First-principles data

r2SCAN gives Al3Pd5 (space group Cmmm) a volume of 14.3 Å³ per atom.
PBEsol gives TiMgO3 (space group Cmc21) a polycrystalline transverse sound velocity of 5.047 km s⁻¹ and an elastic Debye temperature θ_D of 767.4 K. In experiments on TiMgO3 (R-3), the Debye temperature is 687 K (from elastic constants, from the density and sound velocities measured by Liebermann). In experiments on TiMgO3 (ilmenite structure, R-3), the transverse speed of sound is 4.49 km/s (polycrystal).
PBEsol predicts that Zn5MgSe6 (space group P3m1) has an incompressibility of 61 GPa.
r2SCAN gives InMoO4F (space group C2/m) (at 6 GPa) a maximum first-shell bond length around molybdenum of 1.757 Å and a relative change in volume ΔV/V_0 of -17.57 %.
r2SCAN predicts that GaCsTe2 (space group C2) has a directional harmonic mean hole mass ⟨1/m_h*⟩⁻¹ of 0.916 m_e.
PET-OMat-S+D3(BJ) (machine-learned potential) predicts that CdAgLaSb2 (space group P3m1) (at 2 GPa) has a volume of 26.9 Å³ per atom.
HSE06 gives Sr2NF (space group Fd-3m) a theoretical band gap of 2.48 eV.
r²SCAN+SOC predicts that Ta3Mo2WB6 (space group C2) has a DOS near E_F (about ±0.4 eV) of 0.332 states/eV per atom and an energy of mixing ΔE_mix (reference states: TaMoB2 and TaWB2, both in space group Amm2) of -1.500 meV per atom.
PET-OMAD-S (machine-learned potential) predicts that low quartz (SiO2) has a volume of 12.9 Å³ per atom. In the lab, it shows a volume of 12.57 Å³/atom (diffraction).
rVV10 predicts that ZrHfS2Te2 (space group Cm) (+2% biaxial strain in the (100) plane) has an E_strained − E_unstrained of 6.513 meV per atom and an average in-plane stress (tensile positive) of 1.877 GPa.
PET-MAD-S 1.6 (machine-learned potential) predicts that KNa2Au3P2 (space group R-3m) (+4.5% shear strain between [1-100] and [0001]) has an E_strained − E_unstrained of 2.350 meV per atom and a shearing stress of 0.724 GPa.
PET-MAD-S 1.6 (machine-learned potential) gives ZnHgIn2F10 (space group P-1) (remark: doubtful: the cell and its end members may not have kept one structure) an energy of mixing ΔE_mix (reference states: ZnInF5 and HgInF5, both in space group C2/c) of 27.30 meV per atom.